At the optB88-vdW level, CoSn-type RhPb shows a formation energy of -0.04 eV/atom. As measured, it has a formation enthalpy of -33 kJ/mol (high-temperature direct synthesis calorimetry).
According to vdW-DF3-opt2, tetragonal sodium thiophosphate (P-42_1c, #114) has a formation energy of -0.94 eV/atom.
At the PBEsol level, potassium metaborate (R-3c, #167) shows a formation energy of -2.34 eV/atom. When it is measured, the formation enthalpy is -981.6 kJ/mol (298.15 K).
At the PBE0 level, Th3Si2 (P4/mbm) shows a formation energy of -0.79 eV/atom. As measured, it has a formation enthalpy of -279.6 kJ/mol, or -0.5796 eV/atom (298 K).
At the r2SCAN+rVV10, corrected for spin-orbit coupling level, YNiSb (yttrium nickel antimonide) (F-43m, #216) shows a formation energy of -0.99 eV/atom.
At the BLYP level, calcium tungstate (I4_1/a, #88) shows a formation energy of -2.84 eV/atom. As measured, CaWO4 (I41/a) has a formation enthalpy of -381.5 kcal/mol (298 K, hydrogen reduction equilibrium).
According to PBE, L21 Co2MnSn has a formation energy of -0.08 eV/atom. When it is measured, the formation enthalpy is -62.41 kJ/mol (powder, 298 K, high-temperature direct synthesis calorimetry).
According to HSEsol, chalcopyrite LiGaTe2 (I-42d) has a formation energy of -0.73 eV/atom.
At the HSEsol level, perovskite gadolinium manganite shows a formation energy of -2.90 eV/atom.
At the HSEsol level, B1 lanthanum monosulfide shows a formation energy of -2.42 eV/atom. In experiments on LaS (Fm-3m), the formation enthalpy is -2.363 eV/atom (298 K).
At the HSEsol level, I4 S1 Tl6 (P4/mnc, #128) shows a formation energy of -0.59 eV/atom. Measurements on I4 S1 Tl6 (P4/mnc) find a formation enthalpy of -595 kJ/mol (at 298 K, by electromotive force measurements).
At the r2SCAN-L level, chiolite (Na5Al3F14) shows a formation energy of -3.36 eV/atom. As measured, Na5Al3F14 (P4/mnc) has a formation enthalpy of -7581.4 kJ/mol, or -3.5716 eV/atom (chiolite, single crystal, 298.15 K, solid-electrolyte emf).